Calculated properties

compound  symmetry  system  theory  result  experimental value
RuGe2  -  (111)-oriented film, ~14 Å thick  LDA  density of states within about 0.2 eV of the Fermi energy 0.640 states/eV per atom  -
B20 cobalt monogermanide  P213, no. 198  (001) face, 11.6 Å thick film  PBE  average nearest-neighbour interatomic distance 2.373 Å; height difference between the highest and lowest nuclei in the film 10.23 Å; shortest nearest-neighbor distance 2.329 Å  -
HfTiN2  P-6m2  -  LDA  lattice constant a 2.997 Å; unit cell dimension c 5.176 Å; ρ_calc 10.49 g/cm³; average nearest-neighbour interatomic distance 2.147 Å; mean Ti–neighbor distance (6 nearest neighbors) 2.132 Å  -
NiPtPdCo  Pm, no. 6  -  PET-OMat-S (machine-learned potential)  incompressibility 167 GPa  -
In2H2ClF3  Fmmm  -  PET-MAD-S 1.6 (machine-learned potential)  formation enthalpy -1.5 eV/atom  -
AlGa2Sb3  C2221, no. 20  Mg_Ga defect (site 1 of 2), with 6.25% magnesium  r2SCAN  lattice constant a 6.163 Å; lattice parameter b 18.47 Å; unit cell dimension c 6.158 Å; ⟨d⟩ from the doped site to its 4 NNs 2.757 Å; change in average atomic volume 0.513 %  -
2H-stannic sulfide  -  Sn_i (q = 0) defect, 27-atom host supercell, S-rich regime  r²SCAN+D3(BJ)  formation energy 3.5 eV  -
Ni3CoSi8  Pm-3m, no. 221  V_Ni (q = 0) defect, 24-atom simulation cell, with respect to the elemental phases  SevenNet-l3i5 (machine-learned potential)  formation energy 1.5 eV  -
Ga3InSe4  P3m1, no. 156  -  PBE+D3(BJ)  lattice constant a 3.829 Å; unit cell dimension c 16.20 Å  -
BiS2  C2/m  -  SevenNet-0 (machine-learned potential)  volume per atom 25 Å³ per atom  -
GaSe  P-6m2  Cd substituting for Ga (site 1 of 2), 1 in 16  r²SCANh  calculated maximum gap around the Fermi energy 1.026 eV; calculated electronic gap between occupied and empty levels 0.000 eV  undoped GaSe (P-6m2): band gap 2.0 eV (300 K)
In4Li5  P-3m1, no. 164  Cd_In defect (next to 3 In and 11 Li), site fraction 1/16  r²SCAN+rVV10  density of states within about 0.4 eV of the Fermi energy 0.179 states/eV per atom  -